Calculated properties

1. PtNi3GeSi3 [Pm], -3% uniaxial strain along [100]: r²SCAN density of states within about 0.2 eV of the Fermi level 0.297 states/eV per atom
2. orthorhombic TaGeSi [Fdd2], uniaxial strain ε = +1% along [100]: GGA-PBEsol density of states within about 0.2 eV of the Fermi level 0.351 states/eV per atom, energy relative to the unstrained cell 1.520 meV/atom, uniaxial stress, positive in tension 3.130 GPa
3. rhombohedral HgZnSSe [R3m], ε<sub>biax</sub> = +2% in the (0001) plane, all other strains zero: GGA-PBEsol energy relative to the unstrained cell 7.576 meV/atom, mean in-plane stress, positive in tension 2.449 GPa
4. cubic Fe<sub>7</sub>Co [Im-3m], biaxially strained by +1.2% in the (001) plane: GGA-PBEsol net moment 2.25 μB/atom
5. tetragonal CaPd<sub>2</sub>Ge<sub>2</sub> [I4/mmm], cell parameters taken from CaCo<sub>2</sub>Ge<sub>2</sub>: GGA-PBE density of states within about 0.2 eV of the Fermi level 0.569 states/eV per atom
6. orthorhombic In<sub>2</sub>AlN<sub>3</sub> [Cmc2<sub>1</sub>], biaxially strained by +0.75% in the (100) plane: HSE06@PBE calculated smallest direct gap 1.639 eV
7. ScTaPd6 [P4/mmm], -3% uniaxial strain along [110]: GGA-PBEsol volume 14.9 Å³/atom
8. hexagonal Zr<sub>2</sub>TaNbN<sub>4</sub> [P-6m2], biaxially strained by +0.75% in the (11-20) plane: GGA-PBE volume 11.5 Å³/atom
9. trigonal W<sub>2</sub>S<sub>3</sub>Se [P3m1], uniaxial strain ε = +2% along [11-20]: PET-OMAD-S+D3(BJ) (machine-learned potential) volume 17.3 Å³/atom
10. antifluorite Mg<sub>2</sub>Pb, uniaxial strain ε = -2% along [110]: GGA-PBE density of states within about 0.2 eV of the Fermi level 0.103 states/eV per atom, energy relative to the unstrained cell 2.478 meV/atom, uniaxial stress, positive in tension -1.131 GPa
11. cubic Ba<sub>2</sub>ZrSnO<sub>6</sub> [Fm-3m], at p = 1.5 GPa: GGA-PBEsol calculated band gap 4.24 eV; vs expt.: BaZr0.5Sn0.5O3 (alloy, Pm-3m) at ambient pressure: band gap = 4.2 eV (UV-vis diffuse reflectance at room temperature)
12. RuVO4 [Cmmm], on the lattice of RuNbO4: GGA-PBEsol (remark: doubtful: the run may have ended in a false, metastable or unconverged electronic or spin state) density of states within about 0.2 eV of the Fermi level 0.972 states/eV per atom, largest spin moment on one atom 0.000 μB
13. monoclinic PbBi [C2/m]: GGA-PBE shortest distance from Pb to its first shell of neighbours 3.155 Å, longest distance from Pb to its first shell of neighbours 3.411 Å
14. tetragonal Ga<sub>3</sub>AlAs<sub>4</sub> [I-42m], biaxially strained by +1% in the (100) plane: GLLB-SC calculated band gap 1.34 eV; vs expt.: Ga0.75Al0.25As (alloy, F-43m): band gap = 1.81 eV (film, 300 K, direct, reflectivity)
15. orthorhombic Li<sub>2</sub>PbHfSe<sub>4</sub> [Pmm2], at p = 1 GPa: DFT-LDA (remark: doubtful: the gap is so narrow that the bands may be inverted) hole mass (harmonic mean over directions) 0.411 m_e
16. Mg5ZnO6 [P2/m]: DFT-LDA calculated band gap 3.38 eV
17. β-Sn<sub>3</sub>N<sub>4</sub> [P6<sub>3</sub>/m], biaxially strained by -3% in the (0001) plane: GGA-PBE energy relative to the unstrained cell 19.75 meV/atom, mean in-plane stress, positive in tension -6.144 GPa
18. V2Nb3Ta2C7 [R3m], -3% uniaxial strain along [0001]: GGA-PBEsol volume 10.2 Å³/atom
19. WMoS<sub>4</sub>, 2D form, in-plane strain: -1%, biaxial: GFN1-xTB (tight binding) calculated smallest direct gap 1.903 eV
20. trigonal SnPt<sub>2</sub>Se<sub>6</sub> [P-3m1], biaxially strained by +1% in the (0001) plane: r2SCAN+D3(BJ) lattice constant a 3.795 Å, lattice constant c 16.47 Å, density 7.946 g/cm³, mean distance to the nearest neighbour 2.587 Å, shortest distance from Se to its first shell of neighbours 2.524 Å, longest distance from Se to its first shell of neighbours 2.706 Å
21. rhombohedral BePbSTe [R3m], uniaxial [11-20] strain of +2.4%, laterally clamped: rev-vdW-DF2 (remark: doubtful) density of states within about 0.2 eV of the Fermi level 0.275 states/eV per atom
22. Sb2SeTe2, sheet: MS2 calculated smallest direct gap 0.876 eV
23. cubic Sc<sub>3</sub>InN<sub>4</sub> [Pm-3m], biaxially strained by -2.4% in the (001) plane: CHGNet 0.3.0+D3(BJ) (machine-learned potential) volume 11.2 Å³/atom
24. trigonal Ga<sub>2</sub>InNSb<sub>2</sub> [P3m1]: revPBE density of states within about 0.2 eV of the Fermi level 0.273 states/eV per atom